First-principles data

KBe4P3 (P-43m, no. 215) was studied in r2SCAN meta-GGA, where its energy of formation equals -0.22 eV/atom. Fe4SnSe3S2 (P4/nmm) was studied in r2SCAN+rVV10, where its energy of formation equals -0.42 eV/atom. MgSn2P2 (P-3m1, no. 164) was studied in r2SCAN+rVV10, where its energy of formation equals -0.27 eV/atom. IrMoO5 (I4/mmm) was studied in r2SCAN+rVV10, where its energy of formation equals -1.35 eV/atom. Within r2SCAN meta-GGA, η-TiNi3 is found to have an energy of formation of -0.47 eV/atom. Experimentally, TiNi3 (P63/mmc) has a formation enthalpy of -175 kJ/mol (solution calorimetry in liquid Al). NiCr2GeO6 (Pnma, no. 62) was studied in r2SCAN+U, where its energy of formation equals -1.92 eV/atom. Within r2SCAN+rVV10, LiHg2GaS4 (I-4, no. 82) is found to have an energy of formation of -0.69 eV/atom. Zr3CO4 (Cmcm, no. 63) was studied in r2SCAN+rVV10, where its energy of formation equals -2.96 eV/atom. Within r2SCAN+U, Tb2CuO4 (Cmce, no. 64) is found to have an energy of formation of -3.06 eV/atom. Within r2SCAN meta-GGA, V7MnGa4N4 (P63mc) is found to have an energy of formation of -0.82 eV/atom. ZrNb2O5 (R-3) was studied in r2SCAN meta-GGA, where its energy of formation equals -2.94 eV/atom. Within r2SCAN+rVV10, KNO (Imm2, no. 44) is found to have an energy of formation of -0.80 eV/atom.